Computed values

DFT-r2SCAN predicts that MoSiC2 (P-4m2) has a density of states within about 0.4 eV of the Fermi energy of 0.642 states/eV per atom.
DFT-PBE predicts that a neutral copper vacancy in rhombohedral CuScO2 (relative to the pure elements, supercell of 28 atoms) has a defect formation enthalpy ΔHf of 1.15 eV.
PET-OMat-S (machine-learned potential) predicts that W4Ag (Fmmm) (remark: without LO-TO splitting) has a top zone-centre optical mode of 200 cm⁻¹.
RPBE predicts that the (001) surface of rock-salt InP (Fm-3m) (8.2 Å film) has a density of states within about 0.2 eV of the Fermi energy of 0.559 states/eV per atom.
HSEsol gives a (10-10)-oriented Mg3Zn2CdO6 surface (P31m) (slab thickness = 10.0 Å) a calculated bandgap energy of 3.30 eV.
DFT-r2SCAN predicts that K2RhF6 (P-3m1) has a density of states within about 0.4 eV of the Fermi energy of 0.278 states/eV per atom, a spin polarisation of the electronic states near the Fermi level of -82.70 % and a largest local magnetic moment (spin contribution) of 0.588 Bohr magnetons.
PET-OMAD-S (machine-learned potential) gives In3Ga2As5 (Cm) (remark: without LO-TO splitting) a top zone-centre optical mode of 244 cm⁻¹. Experiment gives In0.6Ga0.4As (alloy, F-43m) a highest zone-centre phonon of 255 cm⁻¹ (far-infrared reflectivity).
DFT-PBEsol gives BaSrCa8 (P4/m) an E_f of 0.02 eV/atom.
DFT-PBE gives HfGe2Si3N8 (Cm) a harmonic average of the effective mass of holes over crystal directions of 0.628 m_0.
DFT-PBE gives a sulfur dopant on a nitrogen site (site 2 of 4) in SiGe3N4O2 (P1) (1 out of 12) a net spin magnetization integrated over the cell of 0.925 Bohr magnetons and a largest local magnetic moment (spin contribution) of 0.249 Bohr magnetons.
DFT-r2SCAN predicts that Hf2CoCuGe2 (R3m) (remark: doubtful) has a harmonic average of the effective mass of holes over crystal directions of 0.547 m_0.
DFT (LDA) predicts that a carbon dopant on a nitrogen site (site 1 of 2) in B4N2AsP (P1) (C doping level: 12.5%) has a density of states within about 0.4 eV of the Fermi energy of 0.095 states/eV per atom.
DFT-PBEsol gives a neutral N vacancy (site 1 of 5) in Ga6N5P (P3m1) (36-atom cell, from the pure elements) a defect formation enthalpy ΔHf of 3.73 eV.
DFT (LDA) predicts that a neutral antimony vacancy (site 4 of 6) in GaAl5Sb6 (P3m1) (relative to the pure elements, supercell of 48 atoms) (remark: doubtful) has a defect formation enthalpy ΔHf of 2.89 eV.
DFT-PBE gives a (100)-oriented Fe4Ni surface (C2/m) (slab thickness = 5.8 Å) a density of states within about 0.2 eV of the Fermi energy of 1.256 states/eV per atom, a spin polarisation of the electronic states near the Fermi level of -74.70 % and a largest local magnetic moment (spin contribution) of 2.843 Bohr magnetons.
HSE06@PBE predicts that MgZnS2 (R3m) has a calculated bandgap energy of 3.57 eV.
vdW-DF2 predicts that a two-dimensional structure of SnPtS2Se2 (C2/m) (1 monolayer) has an ionization energy of 6.25 eV.
DFT-PBE predicts that the (010) facet of baddeleyite (ZrO2) (slab thickness = 7.8 Å) has an ionization energy of 3.35 eV.
DFT (LDA) predicts that a two-dimensional structure of Bi4SSeTe4 (C2/m) (1 monolayer) has a calculated minimum vertical band gap of 1.230 eV.
DFT-PBEsol gives a (100)-oriented Co2NiSi6 surface (I4/mmm) (slab thickness = 7.5 Å) a specific surface energy of 1.87 J/m2.
DFT-r2SCAN predicts that a neutral germanium vacancy in wurtzite SiGe (P6_3mc) (36 atoms/cell) has a mean outward displacement of first-shell atoms from the defect site of -0.190 angstrom and a largest host-atom relaxation distance of 0.264 angstrom.
PET-MAD-S 1.6 (machine-learned potential) gives a lanthanum dopant on an yttrium site in YB6 (Pm-3m) (1 out of 8) a substitutional energy of -0.97 eV.
DFT-r2SCAN predicts that a (010)-oriented TiGeSi surface (Imm2) (slab thickness = 7.0 Å) has a density of states within about 0.2 eV of the Fermi energy of 0.510 states/eV per atom.
DFT-PBEsol predicts that Sb substituting for Ge in Si3C2Ge (P3m1) (1 in 4) has a density of states within about 0.4 eV of the Fermi energy of 0.215 states/eV per atom.